| Crystal | Space group | Case | measured | Functional | Remark | Result |
|---|---|---|---|---|---|---|
| HfTiNbCu | No. 99 | - | - | DFT-PBEsol | - | lowest optical phonon frequency at Γ (imaginary shown as negative) 112.0 1/cm; phonon-limited in-plane resistivity ρ_ab at 300 K 34.03 micro-ohm cm; c-axis ρ_e-ph at 300 K 46.99 micro-ohm cm; electron-phonon coupling strength λ 0.872; electron mean free path (EMFP) at 300 K 2.330 nm |
| BaYNO | No. 123 | - | - | DFT-PBEsol | - | bulk modulus B_0 109 GPa |
| Mn2B | No. 140 | - | - | DFT-r2SCAN | - | lowest optical phonon frequency at Γ (imaginary shown as negative) 230.2 1/cm |
| CsCl-type RuAl | - | under biaxial strain of -0.75% in the (110) plane | unstrained RuAl (Pm-3m): volume = 13.39 Å³/atom (diffraction) | PET-MAD-S 1.6 (machine-learned potential) | - | V/N 13.1 Å³ per atom |
| WTi3C4 | No. 38 | - | - | PET-OMAD-S (machine-learned potential) | - | heat of formation -0.06 eV/atom |
| ZrIrCoAl | F-43m | - | - | BEEF-vdW | - | lowest optical phonon frequency at Γ (imaginary shown as negative) 161.6 1/cm |
| Sr2OIBr | No. 46 | - | - | DFT (LDA) | doubtful: it includes the strain energy of another functional's geometry | energy relative to the composition-weighted average of Sr2OI2 and Sr2OBr2 in their Ibam forms 11.40 meV/atom |
| Cu2GaBTe3Se | No. 1 | - | - | DFT-r2SCAN | - | heat of formation -0.16 eV/atom |
| Cr3Si-type Ti3Hg | - | - | - | DFT-HSE06 | - | lowest optical phonon frequency at Γ (imaginary shown as negative) 99.83 1/cm |
| Nb3Rh | Pm-3n | +0.5% uniaxial strain along [110] | - | DFT-PBEsol | - | density of states N(E) averaged over approximately E_F ± 0.2 eV 0.789 states/eV per atom; E_strain 0.270 meV/atom; σ (uniaxial, tension positive) 1.045 GPa |
| Zn2TiSe2S2 | No. 42 | - | - | DFT-r2SCAN | - | hole effective mass (harmonic mean over directions) 0.721 mₑ |
| KAu2 | Imma | - | - | DFT-r2SCAN | - | lowest optical phonon frequency at Γ (imaginary shown as negative) 41.48 1/cm |